Calculations on CoCuAl2 (space group Fm-3m) with EAM (force field) yield a bulk modulus of 80 GPa. With DFT-PBEsol, we obtain for rutile SnO2 (space group P42/mnm, No. 136) a bulk modulus of 190 GPa. Measurements on SnO2 (P42/mnm) find a bulk modulus of 212.3 GPa (adiabatic). Calculations on layered LiCoO2 (space group R-3m) with PET-OMAD-S (machine-learned potential) yield a bulk modulus of 155 GPa. In experiments on it, the bulk modulus is 149 GPa (powder, high-pressure X-ray diffraction). Calculations on OsAl2 (space group I4/mmm) (+1% biaxial strain in the (110) plane) with DFT-PBEsol yield a bulk modulus of 187 GPa. With PET-OMAD-S (machine-learned potential), we obtain for ZrCo2Si2 (space group Fmmm, No. 69) a bulk modulus of 182 GPa. With DFT-PBEsol, we obtain for rocksalt SnAs a bulk modulus of 74 GPa. Calculations on W7Ta (space group P-4m2, No. 115) with DFT-r2SCAN yield a bulk modulus of 301 GPa. Calculations on CsCl-type LuHg (space group Pm-3m) with PET-OMAD-S (machine-learned potential) yield a bulk modulus of 75 GPa.